Ga3AlO6 [P-1] | DD-RSH-CAM with spin-orbit coupling | theoretical band gap: 6.29 eV; vs experimental value: Al0.5Ga1.5O3 (alloy, monoclinic beta, C2/m): band gap = 5.15 eV (film, XPS energy loss onset)